Calculated properties

copper monosulfide (P4/nmm) was studied in r2SCAN meta-GGA, where its atomic volume equals 17.7 Å³ per atom. When CuS (P63/mmc) is measured, the volume is 16.96 Å³/atom (295 K, diffraction).